Simulation summary

When Sc3RuLi2 (space group P4/mmm) is calculated with r2SCAN+rVV10, the volume per atom is 20.5 Å³ per atom.

When wurtzite beryllium sulfide ((0001) biaxial strain, ε = +1%) is calculated with PET-MAD-S 1.6 (machine-learned potential), the volume per atom is 14.7 Å³ per atom.

When Ag2HgSnS3Se (space group Cm) (-2% uniaxial strain along [010]) is calculated with PBEsol, the volume per atom is 24.5 Å³ per atom.

When cubic hafnium(IV) nitride (space group I-43d) is calculated with r2SCAN, the volume per atom is 10.8 Å³ per atom. Experiment gives Hf3N4 (I-43d) a volume of 10.75 Å³/atom (diffraction).

We ran r2SCAN on CsRbLi4BiSb (space group Pmm2) (at 8 GPa) and found that its volume per atom is 24.0 Å³ per atom.

We ran r2SCAN on Ba4PoTe3 (space group Pm-3m) and found that its volume per atom is 44.8 Å³ per atom.

We ran MACE-MPA-0 (machine-learned potential) on TaNi6Ga (space group P4/mmm) and found that its volume per atom is 11.9 Å³ per atom.

We ran SCAN+rVV10 on IrPd (space group P-6m2) and found that its volume per atom is 14.1 Å³ per atom.

We ran optB88-vdW on Cs3TaTe2Po2 (space group Fmm2) and found that its volume per atom is 49.7 Å³ per atom.

When NdRh2Pt3 (space group Cmmm) is calculated with PET-OMat-S (machine-learned potential), the volume per atom is 18.2 Å³ per atom.

When PbTiF6 (space group Fm-3m) is calculated with HSEsol, the volume per atom is 19.8 Å³ per atom.

When CaMgLaGa (space group F-43m) is calculated with vdW-DF-C09, the volume per atom is 26.9 Å³ per atom.

We ran B3PW91 on TaCoCuAl (space group F-43m) and found that its volume per atom is 13.2 Å³ per atom.

We ran r2SCAN+D4 on InGaS2 (space group Pmn21) and found that its volume per atom is 22.0 Å³ per atom.

When L10 VPt ((100) biaxial strain, ε = +3%) is calculated with HSE12s, the volume per atom is 14.5 Å³ per atom. Measurements on unstrained VPt (P4/mmm) find a volume of 14.08 Å³/atom (diffraction).

When CsAgSi2 (space group P4_2/mmc) is calculated with AM05 (remark: doubtful: it relaxed to a cell whose proportions differ from the given one's by over 8%), the volume per atom is 53.0 Å³ per atom.